HfPdZnSi2 (I-4m2) by PET-OMat-S (machine-learned potential) → formation energy per atom -0.5 eV/atom
orthorhombic Pd$_{3}$RhCo$_{6}$ (Amm2) by BEEF-vdW (remark: doubtful: it includes the strain energy of another functional's geometry) → mixing enthalpy with respect to I4/mmm Rh$_{2}$Co$_{3}$ and I4/mmm Pd$_{2}$Co$_{3}$ 12.55 meV/atom
trigonal KAgSnF$_{6}$ (P312) by r²SCAN → volumetric mass density 3.879 g cm⁻³, average nearest-neighbor distance 2.109 Å, lattice parameter a 5.999 Å, mean distance d$_{avg}$ of the 6 nearest atoms from the Sn site 1.978 Å
tetragonal ScSnTe (P4/nmm), under 1 GPa pressure by r2SCAN+SOC → mean atomic volume 25 Å³/atom
tetragonal Mn$_{2}$RuAl$_{2}$Ga (I4mm) by r²SCAN → net magnetic moment μ 1.0 Bohr magnetons per atom
tetragonal Ni$_{5}$GeAs (P4/mmm) by r²SCAN → formation energy per atom -0.2 eV/atom
Mg3Y3PdSi2 (P-62m) by GAM → formation energy per atom -0.4 eV/atom
L12 Pt$_{3}$In by r2SCAN+SOC → mean atomic volume 16 Å³/atom; vs lab value: volume = 15.86 Å³/atom (diffraction)
ferroelectric LiNbO$_{3}$ (R3c), +1% (11$\bar{2}$0) biaxial strain, out-of-plane dimension fixed by HSE06 → calculated minimum direct band gap 5.114 eV, E$_{strain}$ 1.841 meV/atom, average in-plane stress (tensile positive) 2.735 GPa; vs lab value: unstrained LiNbO3 (R3c): smallest direct gap = 4.12 eV (optical absorption)
monoclinic Mg$_{2}$Y$_{2}$Cu$_{2}$As$_{3}$P (Cm) by GGA-PBEsol → formation energy per atom -0.8 eV/atom
cubic MgYCu$_{4}$ (F$\bar{4}$3m) by GGA-PBEsol → near-Fermi-level density of states (DOS, window half-width ≈ 0.2 eV) 0.457 states/eV per atom, direction-averaged Drude plasma frequency 4.595 eV, product of resistivity and electron mean free path, averaged over directions 12.77 10⁻¹⁶ Ω m²
monoclinic TaW$_{2}$Ti (Pm) by r²SCAN → electron-phonon interaction constant lambda 0.535, mean free path of electrons at 300 K 5.133 nm
orthorhombic Sr$_{2}$Ru$_{4}$Ge$_{2}$AsP (Amm2), (100)-plane biaxial strain: -2% by r²SCAN → mean atomic volume 18 Å³/atom
orthorhombic NiB$_{2}$ (Pmmn) by LDA → mean atomic volume 8 Å³/atom
rhombohedral Cd$_{4}$BeTe$_{5}$ (R3m), uniaxial [0001] strain of +2% by GGA-PBEsol → lowest ω$_{opt}$(Γ) (< 0 if imaginary) 22.28 cm^-1
GaAs, +2% (110) biaxial strain, out-of-plane dimension fixed by SevenNet-0+D3(BJ) (machine-learned potential) → E$_{strain}$ 8.135 meV/atom, average in-plane stress (tensile positive) 2.729 GPa